First-principles data

- Rb₄HICl₂ (No. 65): DFT-r2SCAN (remark: doubtful) hole effective mass mh* harmonically averaged over directions 4.416 m₀
- MgGeN₂ (No. 160), +1% uniaxial strain along [0001], other dimensions held: TPSS calculated energy band gap 0.22 eV; vs measured: MgGeN2 (Pna21): band gap = 4.28 eV (film, optical transmittance)
- Sc₂BaSnO₆ (No. 146): DFT-HSE06 calculated direct band gap 4.742 eV
- TiGaB (No. 187): DFT (LDA) bulk modulus 180 GPa
- Zr2Ti2PbSn (I4mm): DFT-PBEsol density of electronic states g(E) within roughly 0.2 eV on either side of the Fermi level 1.080 states/eV per atom, isotropic shear modulus μ (Hill approximation) 45.92 GPa, Hill Young's modulus EH 121.5 GPa, C11 138.0 GPa, C12 106.3 GPa, C13 87.08 GPa
- MgSnN₂ (No. 122): DFT-HSE06 calculated energy band gap 2.22 eV; vs measured: MgSnN2 (alloy, Fm-3m): band gap = 2.3 eV
- RbCsAuBi (No. 40): mBEEF formation enthalpy -0.55 eV per atom
- TiGeO₄ (No. 119): DFT-r2SCAN (remark: without LO-TO splitting) top zone-centre optical mode 762 1/cm
- Y₂Cu₃Si (No. 166): PET-OMat-S (machine-learned potential) bulk modulus 90 GPa
- CsRbKSb (No. 216): r2SCANh calculated direct band gap 1.874 eV
- CdHg₂Zn₂Se₅ (No. 119), -2% biaxial strain in the (001) plane: CAM-B3LYP calculated direct band gap 3.217 eV, elastic strain energy 4.327 meV/atom, avg. in-plane stress (+ = tension) -1.313 GPa
- CdGa₄P₄Se (No. 160): DFT-r2SCAN lattice parameter along the a axis 3.906 Å, c lattice constant 49.15 Å, density ρ 4.559 g/cm3, mean nearest-neighbour distance 2.391 Å, shortest P–neighbor distance in the first coordination shell 2.373 Å, longest P–neighbour distance in the first coordination sphere 2.493 Å
- PtAu (Pmmn): SG4 volume per atom 15.9 Å³ per atom
- ordered In₀.₆₂₅Al₀.₃₇₅Sb (No. 160): DFT-PBEsol volume per atom 32.5 Å³ per atom
- YScCSe (No. 164): vdW-DF volume per atom 19.1 Å³ per atom
- Al2S3 (Cc): DFT-r2SCAN average high-frequency dielectric constant 4.477, static refractive index n(0) averaged over directions 2.116